Crystal & Symmetry & System & Theory & Remark & Highest zone-center phonon [cm⁻¹] & lab value \\
\hline
GaI$_5$Na$_4$ & #12 & - & PET-OMat-S (machine-learned potential) & without LO-TO splitting & 139 & - \\
Al$_2$RuSr & #63 & - & GGA-PBEsol & without LO-TO splitting & 331 & - \\
Al$_2$InMn & #139 & - & GGA-PBEsol & without LO-TO splitting & 322 & - \\
BMo$_2$Sn & #160 & - & PET-OMat-S (machine-learned potential) & without LO-TO splitting & 624 & - \\
ordered Zr$_{0.5}$Ti$_{2.5}$GaO & #38 & - & GGA-PBEsol & without LO-TO splitting & 519 & - \\
BaAgCuSe2 & Cmme & - & GGA-PBEsol & without LO-TO splitting & 301 & - \\
ordered Sr$_{0.25}$Ba$_{0.75}$Au & #156 & - & HSE & without LO-TO splitting & 111 & - \\
HfNiSi$_3$ & #65 & - & PET-OMat-S (machine-learned potential) & without LO-TO splitting & 517 & - \\
GeSc$_6$Se$_2$Te$_3$ & #12 & - & MACE-MPA-0 (machine-learned potential) & without LO-TO splitting & 231 & - \\
ordered Mg$_{0.25}$Cd$_{0.75}$Se$_{0.5}$Te$_{0.5}$ & #35 & - & PET-MAD-S 1.6 (machine-learned potential) & without LO-TO splitting & 265 & - \\
anti-CdCl2-type Cs2O & R-3m & +3% biaxial strain in the (0001) plane, other dimensions held & GGA-PBEsol & without LO-TO splitting & 267 & - \\
Co$_3$NiPd$_2$Sn$_2$ & #115 & - & MACE-MPA-0 (machine-learned potential) & doubtful: it relaxed to a cell whose proportions differ from the given one's by over 8%; without LO-TO splitting & 193 & - \\
AuCoTi$_6$ & #139 & - & GGA-PBEsol & without LO-TO splitting & 291 & - \\
Ag$_2$SbSe$_4$Sn & #10 & - & PET-OMat-S (machine-learned potential) & without LO-TO splitting & 162 & - \\
NbW2Mo4 & I4mm & - & PET-OMat-S (machine-learned potential) & without LO-TO splitting & 261 & - \\
Co$_6$Fe$_5$Mn & #65 & - & SevenNet-0 (machine-learned potential) & doubtful: it relaxed to a cell whose proportions differ from the given one's by over 8%; without LO-TO splitting & 228 & - \\
AuV$_4$ & #69 & - & PET-OMat-S (machine-learned potential) & without LO-TO splitting & 264 & - \\
4H-Ge & P63/mmc & +1.5% shear strain between [0001] and [11-20] & GGA-PBEsol & without LO-TO splitting & 287 & unstrained Ge (Fd-3m): highest zone-centre phonon 301 cm⁻¹ (Raman spectroscopy) \\
BaPbGe2O6 & Fm-3m & - & GGA-PBEsol & without LO-TO splitting & 702 & - \\
Ge$_4$MoNb$_2$Zr & #166 & - & PET-OMAD-S (machine-learned potential) & without LO-TO splitting & 261 & - \\
Al$_2$GaSe$_3$ & #12 & - & PET-OMAD-S+D3(BJ) (machine-learned potential) & without LO-TO splitting & 435 & - \\
N$_2$O$_5$Zr$_4$ & #108 & (110) biaxial strain, ε = +2% & GGA-PBEsol & without LO-TO splitting & 736 & - \\
Al$_2$Cu$_3$Nb$_2$Rh & #156 & - & PET-OMat-S (machine-learned potential) & without LO-TO splitting & 345 & - \\
CoIr$_4$Mo$_3$ & #35 & - & GGA-PBEsol & without LO-TO splitting & 216 & - \\